Computed values

[PBEsol] orthorhombic-I HfO₂ in Pbca: V/N = 11 Å³/atom [experiment: volume = 11.04 Å³/atom (diffraction)]
[LDA] monoclinic AlIn₂GaTeSeS₂ in Pm: V/N = 23 Å³/atom
[r2SCAN] tetragonal Y₂CdZnAs₂O₂ in P4̄m2: V/N = 18 Å³/atom
[r2SCAN] InAlAs2 in P3m1: V/N = 26 Å³/atom
[PBEsol] monoclinic MnFeCo₃PtNi₂ in P2/m (remark: doubtful: it relaxed to a cell whose proportions differ from the given one's by over 8%): V/N = 11 Å³/atom
[r2SCAN] cubic Hf₃ZrCo₄Ni₄In₄ in P4̄3m: V/N = 15 Å³/atom
[PBEsol] Y3Au2Zn3 in Cmcm: V/N = 21 Å³/atom
[PET-OMat-S (machine-learned potential)] rhombohedral Cs₄KH₅ in R3̄m: V/N = 31 Å³/atom